First-principles data

When Ag5SbS4 (Cmc21) is measured, the band gap is 1.62 eV (stephanite, powder, diffuse reflectance spectroscopy). AM05 gives Ag5SbS4 (space group Cmc21) a theoretical Eg (direct) of 0.49 eV. When As2O3 (P21/c) is measured, a = 4.546, b = 13.001 Å (X-ray diffraction, on the paper's own axes). B3LYP predicts that claudetite (As2O3) (space group P2_1/c, No. 14) (remark: it relaxed far from the starting structure) has a lattice parameter along the a axis of 4.726 Å, a unit-cell edge length b of 19.289 Å, a unit-cell parameter c of 7.213 Å and a lattice angle β of 127.42 °. In experiments on Ti4O7 (P-1), the formation enthalpy is -3389.6 kJ/mol (298 K). HSE06+D3 gives Magnéli phase Ti4O7 a formation energy from the elements of -3.15 eV/atom. When NiI2 (R-3m) is measured, the formation enthalpy is -86 kJ/mol (298 K). r2SCAN+rVV10, corrected for spin-orbit coupling gives CdCl2-type NiI2 (space group R-3m, No. 166) a formation energy from the elements of -0.32 eV/atom. BEEF-vdW predicts that NaMnF3 (space group Pnma) has a shear modulus of a randomly oriented polycrystal of 25.5 GPa, an E_iso of 66.9 GPa, an isotropic Poisson ratio ν of 0.310, an elastic stiffness constant C11 of 104 GPa, an elastic stiffness constant C12 of 39.0 GPa and an elastic stiffness constant C13 of 48.0 GPa. Measurements on NdB6 (Pm-3m) find a C44 of 59 GPa (single crystal, 200 K, ultrasonic). BEEF-vdW predicts that NdB6 (space group Pm-3m) has an elastic stiffness constant C33 of 461 GPa, an elastic stiffness constant C44 of 65.5 GPa and an elastic stiffness constant C66 of 65.5 GPa. vdW-DF3-opt2 predicts that rock-salt BaO (space group Fm-3m) has a V/N of 21.0 Å³/atom. When Na1 Sb1 (P21/c) is measured, a = 6.8, b = 6.34, c = 12.48 Å (experimental cell quoted from Crystal Structures 1, on the paper's own axes). vdW-DF2 gives Na1 Sb1 (space group P2_1/c, No. 14) a lattice parameter along the a axis of 6.997 Å, a unit-cell edge length b of 6.447 Å, a unit-cell parameter c of 12.864 Å and a lattice angle β of 117.23 °. PBE+D3 gives SrHI3O9 (space group P21/c) a lattice parameter along the a axis of 7.101 Å, a unit-cell edge length b of 16.048 Å, a unit-cell parameter c of 7.374 Å and a lattice angle β of 93.25 °. Measurements on Ni2VGa (Fm-3m) find a volume of 12.23 Å³/atom (diffraction). revTPSS predicts that Heusler Ni2VGa has a V/N of 11.7 Å³/atom. Experimentally, HfN (Fm-3m) has a formation enthalpy of -88.2 kcal/mol (B1, 298 K). BEEF-vdW, with its ensemble's spread gives delta-HfN a formation energy from the elements of -1.60 eV/atom. LDA gives AlB2-type UB2 a magnetization M of 0.00 μB per atom. BLYP gives B2 HfRh a μ_spin(Rh) of 0.00 μ_B. As measured, Cs3Bi2Br9 (P-3m1) has an optical gap of 2.66 eV (powder, diffuse reflectance). DD-r2SCANH with spin-orbit coupling predicts that Cs3Bi2Br9 perovskite (structure from r2SCAN with the rVV10 vdW correction) has a theoretical Eg (direct) of 3.26 eV. In the lab, CoBr2 (P-3m1) shows a cohesive energy of 3.1 eV per atom. r²SCAN gives CdI2-type CoBr2 an E_coh of 3.11 eV/atom. Experimentally, SrS (Fm-3m) has a static permittivity of 9.4. HSE06+D3 predicts that rock-salt SrS (space group Fm-3m) has a static dielectric constant ε0 of 9.8. r2SCAN0 gives ZrTe3O8 (space group Ia-3) a theoretical Eg (direct) of 6.26 eV. Measurements on Ba1 Cu1 O5 Tm2 (Pnma) find a = 12.095, b = 5.6, c = 7.06 Å (diffraction, on the paper's own axes). GGA-PBE predicts that Ba1 Cu1 O5 Tm2 (space group Pnma, No. 62) has a lattice parameter along the a axis of 12.101 Å, a unit-cell edge length b of 5.638 Å and a unit-cell parameter c of 7.141 Å. As measured, Zr2Ni (I4/mcm) has a C33 of 144.8 GPa (single crystal, 293 K), a C44 of 24 GPa (CuAl2 (C16) type) and a C66 of 9.66 GPa (single crystal, 293 K). revPBE+D3 predicts that CuAl2-type Zr2Ni has an elastic stiffness constant C33 of 181 GPa, an elastic stiffness constant C44 of 31.1 GPa and an elastic stiffness constant C66 of 11.5 GPa. Measurements on Ga1 S9 Sb1 Tb4 (Aea2) find a band gap of 2.44 eV (orthorhombic). HSEsol gives Ga1 S9 Sb1 Tb4 (space group Aea2, No. 41) (remark: 4f levels left out) a theoretical bandgap energy of 3.02 eV. Experiment gives Nd2CuO4 (I4/mmm) a highest zone-centre phonon of 511 cm⁻¹ (tetragonal T' structure, single crystal, infrared reflectivity). PBE+D3 predicts that T′-Nd2CuO4 (space group I4/mmm, No. 139) (remark: without LO-TO splitting) has a highest Γ-point phonon frequency of 505 cm-1. vdW-DF-cx gives Ti2GeC MAX phase (space group P6_3/mmc, No. 194) a V/N of 13.1 Å³/atom. rev-vdW-DF2 gives MgNi3C (space group Pm-3m) a formation energy from the elements of -0.15 eV/atom. Measurements on Hf (P63/mmc) find a volume of 22.35 Å³/atom (diffraction). r²SCAN predicts that α-Hf has a V/N of 22.2 Å³/atom. revPBE+D3 predicts that chalcopyrite ZnSnAs2 (space group I-42d) has a K0 of 62 GPa. Measurements on Pd2MnSn (Fm-3m) find a = 6.383 Å (diffraction). rev-vdW-DF2 predicts that full-Heusler Pd2MnSn has a lattice parameter along the a axis of 6.376 Å. Measurements on As1 Cu4 K1 S4 (P21) find a volume of 19.65 Å³/atom (293 K, diffraction). RPBE gives As1 Cu4 K1 S4 (space group P2_1, No. 4) (remark: it relaxed far from the starting structure) a V/N of 22.3 Å³/atom. As measured, BaWO4 (I41/a) has a = 5.614, c = 12.715 Å (tetragonal). HSEsol predicts that tetragonal BaWO4 has a lattice parameter along the a axis of 5.598 Å and a unit-cell parameter c of 12.492 Å. In the lab, Tl2O3 (Ia-3) shows a volume of 14.62 Å³/atom (diffraction). r2SCAN+rVV10 gives Tl2O3 (space group Ia-3) a V/N of 14.7 Å³/atom. When C (Fd-3m) is measured, the band gap is 5.4 eV (diamond, 0 K). r2SCAN with independent particles and G0W0's gap, where absorption reaches 1 per μm predicts that C (space group Fd-3m, No. 227) (structure relaxed at the r²SCAN level) (remark: by direct transitions alone, 1.84 eV above the indirect gap) has a theoretical optical gap E_opt of 7.60 eV. SCAN gives galenobismutite (PbBi2S4) (remark: it relaxed far from the starting structure) a formation energy from the elements of -0.39 eV/atom. r²SCAN gives Al1 La1 (space group Cmcm, No. 63) a formation energy from the elements of -0.47 eV/atom.